Computed values

PBEsol predicts that orthorhombic LiCuInS3 (Imm2) has a volume of 18.6 Å³ per atom.
MACE-MPA-0 (machine-learned potential) gives Ta2NbN3 (P-6) a shear modulus (Hill average) of 99.40 GPa, a Young's modulus (Hill average) of 273.2 GPa, an elastic constant C11 of 485.8 GPa, an elastic constant C12 of 319.5 GPa, an elastic constant C13 of 266.4 GPa and an elastic constant C33 of 581.7 GPa.
PBE predicts that Hf2W2C3 (R-3m) (remark: without LO-TO splitting) has a highest zone-center phonon frequency of 660 cm⁻¹.
HSE06 predicts that hexagonal boron nitride (BN) (P-6m2) has a theoretical smallest direct gap of 5.826 eV. Measurements on BN (hexagonal (layered), P63/mmc) find a smallest direct gap of 6.42 eV (film, 300 K, photocurrent excitation spectroscopy).